Simulation summary

RbMgAsBr5Cl in P1, No. 1 / DFT-PBEsol / formation energy: -1.27 eV per atom
La2PtCuP2 in P-6m2 / optB86b-vdW / formation energy: -1.21 eV per atom
BaBeSi in Pnma, No. 62 / DFT-PBEsol / formation energy: -0.23 eV per atom
SnGe2Sb2Te6 in R3m, No. 160 / DFT (LDA) (remark: doubtful: it includes the strain energy of another functional's geometry) / formation energy: -0.10 eV per atom
TiCu2Al in P4/mmm, No. 123 / DFT (LDA) / formation energy: -0.20 eV per atom
Sc2HfO2 in Immm, No. 71 / MACE-MPA-0 (machine-learned potential) / formation energy: -2.32 eV per atom
LaScCS in R3m, No. 160 / DFT-HSE06 / formation energy: -1.30 eV per atom
NaZnAsO4 in I-4, No. 82 / DFT (LDA) / formation energy: -1.78 eV per atom
Y6SbAs3Se2 in C2, No. 5 / revTPSS (remark: doubtful: it includes the strain energy of another functional's geometry) / formation energy: -1.73 eV per atom
Ga2Al3P2Sb3 in R3m, No. 160 / PET-OMAD-S (machine-learned potential) / formation energy: -0.22 eV per atom
HfTiN in P4/nmm, No. 129 / OFR2 / formation energy: -1.40 eV per atom
Ca4Se3Te in I4/mmm, No. 139 / DFT-PBEsol / formation energy: -1.93 eV per atom
TaSnSi2CGe3 in Cm, No. 8 / PET-MAD-S 1.6 (machine-learned potential) / formation energy: 0.38 eV per atom
Cs2KInCl4 in P2/m, No. 10 / DFT (LDA) / formation energy: -1.80 eV per atom
W2MnRu in Fm-3m, No. 225 / PET-OMat-S (machine-learned potential) / formation energy: 0.24 eV per atom
LaCd2 in Fd-3m, No. 227 / DFT-PBEsol / formation energy: -0.35 eV per atom
CoPtCu in P4/nmm, No. 129 / r2SCAN-L / formation energy: -0.06 eV per atom
NiMnCr4Se8 in F-43m / MACE-MPA-0 (machine-learned potential) / formation energy: -0.49 eV per atom
rhombohedral KNbO3 / DFT-PBEsol / formation energy: -2.65 eV per atom; vs measured: KNbO3 (orthorhombic perovskite, Amm2): formation enthalpy = -1336 kJ/mol (powder, 298 K, oxide melt solution calorimetry with thermochemical cycle)
YNiP in P63/mmc, No. 194 / PET-OMat-S (machine-learned potential) / formation energy: -1.25 eV per atom
PdNiCuIn in I-4m2, No. 119 / rMS-RPBEl / formation energy: -0.22 eV per atom
SrPtGa in P63/mmc, No. 194 / DFT-PBEsol / formation energy: -0.79 eV per atom
Mo3Rh5 in Amm2, No. 38 / r2SCAN+SOC / formation energy: -0.22 eV per atom
MgHg3S3Se in R3m, No. 160 / DFT-PBEsol / formation energy: -0.48 eV per atom
KLuTe2 in R-3m / DFT-PBEsol / formation energy: -1.31 eV per atom
Pd4CuGaP in P4/mmm, No. 123 / r2SCAN+D3(BJ) / formation energy: -0.50 eV per atom
AuCu2Zn in I4/mmm, No. 139 / rev-vdW-DF2 (remark: doubtful: it includes the strain energy of another functional's geometry) / formation energy: -0.12 eV per atom
Hf2MnRh in P4/mmm, No. 123 / DFT-r2SCAN / formation energy: -0.55 eV per atom
Sc2MoC2 in C2/c, No. 15 / optB88-vdW (remark: doubtful: it includes the strain energy of another functional's geometry) / formation energy: -0.61 eV per atom
BaCaBO3F in P-6, No. 174 / r2SCAN+D3(BJ)-ATM / formation energy: -3.33 eV per atom
MgCd4Se5 in I-4, No. 82 / PET-OMAD-S (machine-learned potential) / formation energy: -0.69 eV per atom
Ti4GeC2Sb in P-6m2 / vdW-DF-cx (remark: doubtful: it includes the strain energy of another functional's geometry) / formation energy: -0.84 eV per atom